First-principles data

* Ge3Sn (P-3m1): r²SCAN atomic volume 25.8 Å³ per atom
* LiAgO2 (Pmna): LDA atomic volume 11.0 Å³ per atom
* BaCu2SiTe3Se (Cm): HSE atomic volume 28.8 Å³ per atom
* InB3AsBi3 (Amm2): MACE-MPA-0 (machine-learned potential) atomic volume 22.8 Å³ per atom
* Tl2BaPtO4 (I-4m2): HSE atomic volume 17.9 Å³ per atom
* ordered Ba0.25Sr0.75O (Pm-3m), pressure: 6 GPa: PET-MAD-S 1.6 (machine-learned potential) atomic volume 17.2 Å³ per atom
* PbSnSSe (P2/m), -0.5% uniaxial strain along [100]: GGA-PBEsol atomic volume 25.9 Å³ per atom
* Sc3Pd2Mg3Si (P-62m): r²SCAN atomic volume 19.2 Å³ per atom
* ordered Cd0.4Mg0.6S0.4Te0.6 (R3m), biaxial ε_∥ = -1%, (0001) plane: GGA-PBEsol atomic volume 29.1 Å³ per atom
* Li2SiO3 (Cmc2_1): PET-MAD-S 1.6 (machine-learned potential) atomic volume 9.7 Å³ per atom; vs experimental value: volume 9.83 Å³/atom (298 K, diffraction)
* PtAgCu2 (Fm-3m): r²SCAN atomic volume 13.9 Å³ per atom
* Zr2Pb2CGe3 (Pmm2): GGA-PBEsol atomic volume 25.5 Å³ per atom
* HfSiCSn (P3m1): SCAN+rVV10 atomic volume 18.4 Å³ per atom
* Lu2Rh2Sb (Immm): optB88-vdW atomic volume 20.4 Å³ per atom
* RbMgTlF4 (I4mm), biaxial ε_∥ = +2.4%, (001) plane: r²SCAN+D4 atomic volume 16.6 Å³ per atom
* WGe5C6 (C222): PET-OMAD-S (machine-learned potential) atomic volume 12.3 Å³ per atom